First-principles data

Task: estimate the r²SCAN result for SrPd₂P₂ (I4/mmm).
Answer: axial thermal expansivity (1/a)(da/dT) at 300 K 22.0 ppm/K, αb (300 K) 22.0 ppm/K and c-axis CTE at 300 K 12.8 ppm/K

Task: estimate the r²SCAN result for alpha-SrSiO3 (C2/c).
Answer: axial thermal expansivity (1/a)(da/dT) at 300 K 10.5 ppm/K, αb (300 K) 11.5 ppm/K and c-axis CTE at 300 K 8.9 ppm/K

Task: estimate the r²SCAN+U result for CrWO₄ (Cmmm).
Answer: axial thermal expansivity (1/a)(da/dT) at 300 K 2.5 ppm/K, αb (300 K) 3.6 ppm/K and c-axis CTE at 300 K 4.8 ppm/K

Task: estimate the r²SCAN+U result for Ca₂CoWO₆ (P2₁/c).
Answer: axial thermal expansivity (1/a)(da/dT) at 300 K 13.5 ppm/K, αb (300 K) 3.0 ppm/K and c-axis CTE at 300 K 15.8 ppm/K

Q: What does r²SCAN give for farringtonite (tribasic magnesium phosphate)?
A: The axial thermal expansivity (1/a)(da/dT) at 300 K is 1.3 ppm/K, the αb (300 K) is 14.2 ppm/K and the c-axis CTE at 300 K is 4.3 ppm/K.
As measured, it has a linear thermal expansion coefficient of 7.97 10⁻⁶/K (farringtonite, Mg3(PO4)2-I, 293 K, high-temperature powder XRD).

Task: estimate the r²SCAN result for diiron silicide (P-3m1).
Answer: axial thermal expansivity (1/a)(da/dT) at 300 K 10.2 ppm/K, αb (300 K) 10.2 ppm/K and c-axis CTE at 300 K 12.4 ppm/K

Task: estimate the r²SCAN result for CaSnO3 (R-3).
Answer: axial thermal expansivity (1/a)(da/dT) at 300 K 5.5 ppm/K, αb (300 K) 5.5 ppm/K and c-axis CTE at 300 K 9.5 ppm/K

Q: What does r²SCAN give for InAlN₂ (Pmc2₁)?
A: The axial thermal expansivity (1/a)(da/dT) at 300 K is 4.0 ppm/K, the αb (300 K) is 4.2 ppm/K and the c-axis CTE at 300 K is 2.8 ppm/K.

Q: What does r²SCAN give for SrPd₂Si₂ (I4/mmm)?
A: The axial thermal expansivity (1/a)(da/dT) at 300 K is 19.6 ppm/K, the αb (300 K) is 19.6 ppm/K and the c-axis CTE at 300 K is 1.6 ppm/K.

Q: What does r²SCAN give for bismuth indate (Pnma)?
A: The axial thermal expansivity (1/a)(da/dT) at 300 K is 0.0 ppm/K, the αb (300 K) is 11.5 ppm/K and the c-axis CTE at 300 K is 11.6 ppm/K.

Task: estimate the r²SCAN result for WRu3 (P-6m2).
Answer: axial thermal expansivity (1/a)(da/dT) at 300 K 6.3 ppm/K, αb (300 K) 6.3 ppm/K and c-axis CTE at 300 K 8.0 ppm/K

Task: estimate the r²SCAN result for tetragonal AGS.
Answer: axial thermal expansivity (1/a)(da/dT) at 300 K 13.1 ppm/K, αb (300 K) 13.1 ppm/K and c-axis CTE at 300 K -4.5 ppm/K
Experiment gives AgGaS2 (I-42d) a linear thermal expansion coefficient of 12.7 10⁻⁶/K (in the basal plane, 298 to 523 K) and a linear thermal expansion coefficient of -13.2 10⁻⁶/K (along c, 298 to 523 K).

Q: What does r²SCAN give for zinc aluminum selenide (I-4)?
A: The axial thermal expansivity (1/a)(da/dT) at 300 K is 8.9 ppm/K, the αb (300 K) is 8.9 ppm/K and the c-axis CTE at 300 K is 6.3 ppm/K.

Q: What does r²SCAN give for monoclinic hafnium molybdate (C2/c)?
A: The axial thermal expansivity (1/a)(da/dT) at 300 K is -3.4 ppm/K, the αb (300 K) is 16.1 ppm/K and the c-axis CTE at 300 K is 9.7 ppm/K.
In experiments on HfMo2O8 (trigonal (α), P-31c), the linear thermal expansion coefficient is 56.6 10⁻⁶/K (powder, along c, 298 to 973 K, X-ray diffraction). In experiments on HfMo2O8 (trigonal, P-31c), the linear thermal expansion coefficient is 53.1 10⁻⁶/K (along c, 298 to 973 K).

Q: What does r²SCAN give for GdCu2O4 (C2/c)?
A: The axial thermal expansivity (1/a)(da/dT) at 300 K is 8.7 ppm/K, the αb (300 K) is 5.3 ppm/K and the c-axis CTE at 300 K is 7.7 ppm/K.

Task: estimate the r²SCAN result for Zr₄N (Cmce).
Answer: axial thermal expansivity (1/a)(da/dT) at 300 K 5.9 ppm/K, αb (300 K) 3.6 ppm/K and c-axis CTE at 300 K 5.5 ppm/K